Experimentally, AgCs2SbBr6 (Fm-3m) has a band gap of 1.64 eV (double perovskite, indirect). Within G₀W₀@r2SCAN, cubic AgCs$_2$SbBr$_6$ is found to have a G0W0 onset of fast impact ionisation for electrons of 7.05 eV, a theoretical E$_g$ (G0W0, as used in the ionization rates) of 1.85 eV, an onset of fast hole impact ionization (II) in one-shot GW of 4.7 eV and a G0W0 electron lifetime at 15 eV above the CBM of 1.19 fs. 3R-MoS$_2$ (R3m, #160) was studied in G₀W₀@r2SCAN, where its G0W0 onset of fast impact ionisation for electrons equals 4.91 eV, its theoretical E$_g$ (G0W0, as used in the ionization rates) equals 1.15 eV, its onset of fast hole impact ionization (II) in one-shot GW equals 4.7 eV and its G0W0 electron lifetime at 15 eV above the CBM equals 0.48 fs. rocksalt-derived NbMg$_2$N$_3$ (C2/m, #12) was studied in G₀W₀@r2SCAN, where its G0W0 onset of fast impact ionisation for electrons equals 6.36 eV, its theoretical E$_g$ (G0W0, as used in the ionization rates) equals 1.90 eV, its onset of fast hole impact ionization (II) in one-shot GW equals 4.0 eV and its G0W0 electron lifetime at 15 eV above the CBM equals 0.93 fs. Experimentally, BiNaCs2Cl6 (Fm-3m) has an optical gap of 3.1 eV (powder, diffuse reflectance). Within G₀W₀@r2SCAN, BiNaCs$_2$Cl$_6$ (Fm$\bar{3}$m, #225) is found to have a G0W0 onset of fast impact ionisation for electrons of 9.26 eV, a theoretical E$_g$ (G0W0, as used in the ionization rates) of 6.16 eV, an onset of fast hole impact ionization (II) in one-shot GW of 9.2 eV and a G0W0 electron lifetime at 15 eV above the CBM of 1.66 fs.